GeSi2S6 (space group C2/c, #15) | derived from AMSET without the carriers' screening of phonons (r²SCAN's bands fitted to HSE06's, with spin-orbit coupling), and from the phonons' Boltzmann equation (r²SCAN+rVV10) | p-type zT_max at 600 K with κ_lat extrapolated from 300 K: 0.104
Tl2Ir2O7 (space group Fd-3m), (211) surface | r2SCAN | E_surf: 1.34 J/m^2
corundum-type indium(III) oxide | PBEsol, with HSE06's band energies | acoustic-phonon resistivity share ρac/ρ for electrons (nearest 5%): 0.00 % | electron transport lifetime τtr: 60 fs | electron mobility along the highest-mobility axis (full matrix elements): 510 cm²/Vs | n-type Seebeck coefficient magnitude predicted by that model for 10¹⁸ carriers/cm³: 240 μV/K | n-type density-of-states effective mass from HSE06 bands: 0.21 mₑ | acoustic scattering fraction of the p-type resistivity ρac/ρ (nearest 5%): 5 %
Cs2In7Sb (space group P-4m2, #115), (100) facet | r2SCAN | E_surf: 0.36 J/m^2
barium tungstate-II | r²SCANh | cell volume per atom: 14.8 Å3/atom
Er6Ga2Al (space group Immm, #71) | r²SCAN+rVV10 | crystal density: 8.49 g/cc | energy above the convex hull of competing phases: 1 meV/atom | N(EF): 0.46 per eV per atom
ScIn3S6 (space group R3, #146) | AMSET (on r²SCAN's bands) | electron mobility in the photodiode: 63.8 cm²/Vs | hole drift mobility in the photodiode: 12.8 cm²/Vs
AcHf2N3 (space group Immm) | r2SCAN | theoretical band gap: 0.00 eV
CdIn2GeN4 (space group I-42m) | G0W0 with the Wannier-Mott model (from r²SCAN) (remark: with the binding by the Wannier-Mott model) | theoretical G0W0+BSE optical gap: 1.06 eV | lowest G₀W₀-BSE excitation energy at Q = 0: 1.06 eV
CdP4 (space group P41212) | r²SCAN+rVV10 | cell volume per atom: 20.4 Å3/atom [experiment: CdP4 (P21/c): volume = 20.67 Å³/atom (diffraction)]
HfZr2Ge2 (space group P4/mbm, #127) | r2SCAN | ξ0 (clean limit, r2SCAN): 652 nm | clean-limit London penetration depth (r2SCAN): 73 nm | λ⟨ω²⟩: 152 meV² | ω_log (r2SCAN): 15.8 meV
olivine-type magnesium thioaluminate | an optimally tuned hybrid (PBE-based) | min. direct gap minus Eg (optimally tuned hybrid DFT): 0.01 eV | SR exact-exchange weight from optimal tuning: 36.0 % | spread of the Wannier function used for tuning: 1.98 Å²
SrGe6N8 (space group Imm2, #44), (310) facet | r2SCAN | E_surf: 1.74 J/m^2
TlSbO4 (space group P21/c, #14), temperature: 300 | HSE06 | κL along c at room temperature (HSE06, phonon BTE): 8.89 W m⁻¹ K⁻¹
MgTe (space group F-43m) | HSE06 | theoretical band gap: 3.32 eV [experiment: band gap = 3.5 eV (quoted in the Experimental column of Table 1)]
UPd6Cu (space group P4/mmm, #123) | r2SCAN | magnetic moment per atom: 0.00 μB per atom